Computed values

Experimentally, TlInSe2 (I4/mcm) has a volume of 27.90 Å³/atom (diffraction).
Q: What does r2SCAN+rVV10 give for TlInSe₂ (space group P6₃/mmc, No. 194)?
A: The V/N is 26.6 Å³/atom.

In experiments on TlVO3 (Pbcm), the density is 6.09 g/cm³ (290 K).
Q: What does r²SCAN give for TlVO₃ (space group Pma2, No. 28)?
A: The D_calc is 5.96 g cm⁻³, the signed distance to the hull of all other phases (positive above) is 19 meV per atom and the atomisation energy per atom is 5.14 eV atom⁻¹.

Q: What does r²SCAN give for the (101̄1) surface plane of Na₃Ge₅SbO₁₄ (space group P321, No. 150) (remark: may be polar)?
A: The surface formation energy is 1.17 J/m².

Q: What does r²SCAN give for He at an interstitial site in TiV₂O₇ (space group C2, No. 5)?
A: The Eb of one added He atom is -0.31 eV, the lattice volume expansion due to a single helium interstitial is 4.3 Å3 and the net cell magnetic moment change ΔM for one added He atom is 0.00 Bohr magnetons.